Calculated properties

K3SbS4 (space group Cmc21)
functional: r2SCANh
calculated band gap: 3.40 eV

Gd5Si3 (space group P63/mcm)
functional: LDA
energy of formation: -0.68 eV per atom

BeAl2O4 (space group #62)
functional: SCAN
energy of formation: -3.29 eV per atom
measured: formation enthalpy = -2300.8 kJ/mol (chrysoberyl, 298.15 K)

ZrSeS (space group #156), structure from r2SCAN with the rVV10 vdW correction
functional: r2SCANh
calculated band gap: 1.42 eV
measured: ZrSeS (P-3m1): band gap = 1.46 eV (single crystal, n-type, approximate)

Mn3O4 (space group I41/amd)
functional: revPBE+D3
remark: D3 may have made this false
highest phonon at Γ with LO-TO splitting: 620 cm⁻¹

Tl2Hg3Se4 (space group C2/c)
functional: HSE06
calculated least direct gap: 2.26 eV
measured: optical gap = 1.57 eV (at an unstated temperature)

IrS2 (space group Pnma)
functional: PBE
volume: 17.1 Å³ per atom
measured: volume = 16.54 Å³/atom (diffraction)

Cs (space group Im-3m)
functional: HSE06+D3
lattice constant a: 6.038 Å
measured: a = 6.141 Å (bcc)

beta-MgMoO4 (space group #12)
functional: BLYP
energy of formation: -2.52 eV per atom
measured: formation enthalpy = -1400.4 kJ/mol (monoclinic, 298 K)

perovskite KMgF3 (space group #221)
functional: B3LYP
highest phonon at Γ with LO-TO splitting: 535 cm⁻¹

rock-salt EuSe (space group Fm-3m)
functional: r2SCAN+rVV10
TO phonon at Γ: 141 cm⁻¹
measured: zone-centre TO phonon = 130 cm⁻¹ (cubic, 4.2 K, Raman scattering)

FeGe(OH)6 (space group #1)
functional: PBE+U
isotropic shear modulus: 46.5 GPa
isotropic Young's modulus: 115 GPa
isotropic Poisson's ratio: 0.237

Ti2Ga (space group #194)
functional: PBEsol
volume: 15.6 Å³ per atom
measured: volume = 16.15 Å³/atom (diffraction)

Na3Sn2ClF6 (space group #167), geometry optimized with r2SCAN
functional: HSE06 with spin-orbit coupling
calculated band gap: 4.21 eV
measured: optical gap = 3.88 eV (UV-vis-NIR diffuse reflectance edge)

rocksalt EuO
functional: PBE
lattice constant a: 5.057 Å
measured: a = 5.141 Å

chalcopyrite AgAlS2 (space group #122)
functional: rVV10
lattice constant a: 5.776 Å
lattice constant c: 10.453 Å
measured: a = 5.707, c = 10.28 Å (chalcopyrite, 298 K)